{"formula": "MnNd₂NiO₆ double perovskite", "xc": "r2SCAN+U", "G [GPa]": 85, "elastic modulus [GPa]": 220}
{"formula": "Sc2S3", "sg": "Fddd", "xc": "r2SCAN", "crystal density [g/cm³]": 2.89, "energy above the convex hull of competing phases [meV per atom]": -126, "cohesive energy [eV atom⁻¹]": 5.58, "lab value": "density 2.91 g/cm³ (orthorhombic, 298 K), cohesive energy 5.71 eV per atom (heats of formation)"}
{"formula": "Ca₃I₃P(210) surface", "sg": "I4₁32", "xc": "r2SCAN", "E_surf [J/m^2]": 0.38}
{"formula": "hexagonal B₂Mg", "xc": "r2SCAN", "enthalpy of formation [eV atom⁻¹]": -0.18, "lab value": "formation enthalpy -51.5 kJ/mol (calorimetry)"}
{"formula": "Mg3(BO3)2", "sg": "Pnnm", "xc": "HSE06", "calculated minimum direct band gap [eV]": 7.62}
{"formula": "GaKTe₂(211) surface", "sg": "I4̄2d", "xc": "r2SCAN+rVV10", "E_surf [J/m^2]": 0.37}
{"formula": "O₇V₂Zr", "sg": "Pa3̄", "xc": "HSE06", "net magnetic moment μ [μ_B/atom]": 0.00}
{"formula": "La2SnTe", "sg": "C2/c", "case": "(001) surface", "xc": "r2SCAN+rVV10", "E_surf [J/m^2]": 0.68}
{"formula": "Na2S", "sg": "P63/mmc", "xc": "r2SCAN", "atomic volume [Å³ per atom]": 20.1, "lab value": "Na2S (Fm-3m): volume 23.39 Å³/atom (diffraction)"}
{"formula": "Mg₂O₄Ti", "sg": "P4₃22", "xc": "r2SCAN", "crystal density [g/cm³]": 3.55, "energy above the convex hull of competing phases [meV per atom]": 5, "cohesive energy [eV atom⁻¹]": 5.94, "lab value": "density 3.52 g/cm³ (tetragonal)"}
{"formula": "H₈Mg₃Rb₂(100) surface", "sg": "C2/m", "xc": "r2SCAN", "E_surf [J/m^2]": 0.27}
{"formula": "AlSiS", "sg": "R-3m", "xc": "r2SCAN", "net magnetic moment μ [μ_B/atom]": 0.00}
{"formula": "ordered Mg₀.₇₅Zn₀.₂₅S", "sg": "P4̄3m", "xc": "r2SCAN", "net magnetic moment μ [μ_B/atom]": 0.00}
{"formula": "CaC5H2O4N2·H2O", "sg": "P21/c", "xc": "r2SCAN", "net magnetic moment μ [μ_B/atom]": 0.00}
{"formula": "B₂Ir₃Sc", "sg": "P6/mmm", "xc": "r2SCAN", "remark": "the magnetic order is undecided", "net magnetic moment μ [μ_B/atom]": 0.00}
{"formula": "CdLiSb(101̄0) surface", "sg": "P6₃mc", "xc": "r2SCAN", "E_vac − E_VBM [eV]": 3.89}
{"formula": "sphene (CaO₅SiTi)", "sg": "C2/c", "xc": "r2SCAN+rVV10", "crystal density [g/cm³]": 3.57, "cohesive energy [eV atom⁻¹]": 6.65, "lab value": "density 3.53 g/cm³ (titanite, calculated from X-ray cell)"}
{"formula": "Br₃NaSr", "sg": "R3̄", "xc": "HSE06", "calculated bandgap [eV]": 5.68}
{"formula": "GaGeTe", "sg": "R-3m", "xc": "HSE06", "calculated bandgap [eV]": 0.89}
{"formula": "Cu₂O₁₄Sr₉Zn₄", "sg": "C2/m", "xc": "DD-r2SCANH with spin-orbit coupling", "calculated bandgap [eV]": 4.58}
{"formula": "In₃S₆Sc", "sg": "R3", "xc": "r2SCAN", "net magnetic moment μ [μ_B/atom]": 0.00}
{"formula": "CuCr2S4", "sg": "Fd-3m", "xc": "r2SCAN", "net magnetic moment μ [μ_B/atom]": 0.73, "lab value": "saturation moment per atom 0.654 μB (spinel, 4 K)"}
{"formula": "CN₂Ti₄(012) surface", "sg": "Cmcm", "xc": "r2SCAN", "E_surf [J/m^2]": 2.16}
{"formula": "GeP₄SiZn₂", "sg": "I4̄", "xc": "HSE06", "calculated bandgap [eV]": 1.88}